First-principles data

Cs₈Pt [#87] by r²SCAN => density 2.47 g/cm³, energy above competing phases 65 meV/atom, cohesive energy 1.22 eV/atom, states at Fermi level 0.81 per eV per atom
D03 Fe₃Ni by r²SCAN => volume 11.6 Å³ per atom
NbMoO₄ [#113] by r2SCAN+U => shear modulus 87 GPa, Young's modulus 232 GPa
Na3SnBi2 [Fmmm] by r2SCAN+rVV10 => ratio of the second-greatest to the greatest of the three principal plasma energies 0.86, share of sunlight that a flat surface absorbs 34 %, transmittance of daylight through a film 10 nm thick 47 %, plasmonic quality −ε1/ε2 at 1064 nm 0.46, reflectance at 1064 nm 72 %, contrast of the reflectance between polarisations at 1064 nm 46 points
In₂Sb(PF₆)₂Cl₃ [#1] by r2SCAN+rVV10 => bulk modulus 12 GPa
Sc₄SiB₄S [#187], (11-20) slab by r²SCAN => work function 3.27 eV
ZrW2O8 [C2/m], wavelength: 193, thickness: 1200, diameter: 40, bias: 3, gap: HSE06, bands: semilocal by AMSET (on r2SCAN's bands) => mobility of electrons in the photodiode 14.0 cm²/(V s), mobility of holes in the photodiode 3.2 cm²/(V s)
ordered MoTe₁.₅Se₀.₅ [#194], temperature: 900, bands: hse06, carriers: electrons, doping: 19 by AMSET without the carriers' screening of phonons (r2SCAN's bands fitted to HSE06's, with spin-orbit coupling) => mobility of electrons at 900 K by AMSET 58 cm²/(V s), mobility of electrons at 900 K by AMSET along the second-best axis 61 cm²/(V s), share of polar phonons in the pure crystal's scattering of electrons at 900 K 84 %, rate at which polar phonons scatter electrons in the pure crystal at 900 K 22.1 per ps, mobility with 10¹⁹ electrons per cm³ at 900 K by AMSET 35 cm²/(V s), conductivity with 10¹⁹ electrons per cm³ at 900 K by AMSET 56 S/cm
CuNi3O4 [Cmmm], (021) surface by r2SCAN+U => surface energy 1.13 J/m²
AgP₂ [#14] by HSE06 => calculated band gap 1.20 eV
CoNi₅H₃ [#157] by r²SCAN => density 8.47 g/cm³, energy above competing phases 63 meV/atom, cohesive energy 3.84 eV/atom, states at Fermi level 0.88 per eV per atom
CdTe₂ [#61], temperature: 600, bands: hse06, carriers: electrons, doping: 19 by AMSET without the carriers' screening of phonons (r2SCAN's bands fitted to HSE06's, with spin-orbit coupling) => mobility of electrons at 600 K by AMSET 19 cm²/(V s), mobility of electrons at 600 K by AMSET along the second-best axis 18 cm²/(V s), share of polar phonons in the pure crystal's scattering of electrons at 600 K 93 %, rate at which polar phonons scatter electrons in the pure crystal at 600 K 147.4 per ps, mobility with 10¹⁹ electrons per cm³ at 600 K by AMSET 18 cm²/(V s), conductivity with 10¹⁹ electrons per cm³ at 600 K by AMSET 28 S/cm
rhombohedral LaAlO₃ by G0W0 with spin-orbit coupling => calculated band gap 6.05 eV; vs measured: band gap = 5.6 eV (single crystal, optical measurement)
Cu₂Ga₂SeS₃ [#5] by HSE06 => complexity factor of the holes in HSE06 1.2, hole mass in HSE06, in the lightest direction 0.43 mₑ, hole mass in HSE06, in the heaviest direction 1.33 mₑ, least vertical distance from the holes' band to the next, near its edge, in HSE06 0.06 eV, assured complexity factor of the holes in HSE06 1.2, assured density-of-states mass of the holes in HSE06 0.77 mₑ
VW₃ [#225] by GGA-PBEsol => shear modulus 129 GPa, Young's modulus 339 GPa
GdAuO₃ [#57] by HSE06 => calculated least direct gap 3.67 eV, calculated band gap with spin-orbit coupling 3.63 eV
MgCdSb2 [P212121], (001) surface by r²SCAN => ionization energy 4.68 eV
MgTi(BO3)2 [R-3] by r2SCAN+U => volume 9.1 Å³ per atom
Sc₂SiS [#63] by r²SCAN => resistivity at 300 K of a square wire 8 nm wide in r2SCAN, with any correction for spin-orbit coupling 42.3 μΩ cm, Drude lifetime of the electrons at 300 K in r2SCAN, with any correction for spin-orbit coupling 13.7 fs, phonon-limited resistivity at 77 K by Ziman's formula 4.08 μΩ cm, plasma energy in r2SCAN, with any correction for spin-orbit coupling 3.03 eV, rise of the phonon-limited resistivity with temperature at 300 K in r2SCAN, with any correction for spin-orbit coupling 0.390 % per K, ratio of the highest to the lowest resistivity by direction in r2SCAN, with any correction for spin-orbit coupling 1.75
BiCdO₂Cl [#62] by HSE06+D3 => calculated band gap 3.66 eV
CrH₂ [#166] by HSE06+D3 => calculated band gap 0.00 eV
CaMnB4 [Cmmm] by r²SCAN => largest atomic moment 2.07 μB, magnetisation 0.00 T, size of the spin polarisation at Fermi level 0.00 %, lead of parallel spins over the best other order -109 meV per magnetic atom
YGaAl [P63/mmc], (10-14) surface by r²SCAN => surface energy 1.20 J/m²
Zn₂BeSe₃ [#36] by DD-RSH-CAM with spin-orbit coupling => calculated excess of the least direct gap over the band gap by DD-RSH-CAM 0.00 eV
MgAu₂HfS₄ [#15] by HSEsol => static dielectric constant 12.3
Bi₃TaO₇ [#63] by r2SCANh => electronic permittivity 6.00, lowest optical vibration at Γ -152 cm⁻¹, highest vibration at Γ, with the longitudinal shift 880 cm⁻¹
VF2 [P42/mnm], temperature: 300 by Boltzmann equation in r2SCAN+U (remark: without scattering by spins) => mean lattice thermal conductivity at 300 K by the Boltzmann equation in r2SCAN+U 13.79 W/(m K), lattice thermal conductivity in r2SCAN+U at 300 K in the worst direction 11.23 W/(m K), ratio of the lattice thermal conductivity in r2SCAN+U at 300 K in the best direction to that in the worst 1.7
Zn₂Ni₃O₈ [#12] by phonons at Γ and the response to a field (r2SCAN+U) => static permittivity, as AMSET was given it 13.5, polar phonon's effective energy 47 meV
RuIr₂ZnGa₂SnGe [#34], (100) slab by r²SCAN => work function 4.61 eV
CaPd₄Te₂ [#136] by GGA-PBEsol => volume 19.2 Å³ per atom
K₄Ga₁₃GeSb₄P₅ [#82], spin-paired calculation by r²SCAN => density 4.61 g/cm³, cohesive energy 3.01 eV/atom
TlAgZn2As2Se4S2 [I222] by r²SCAN => volume 25.0 Å³ per atom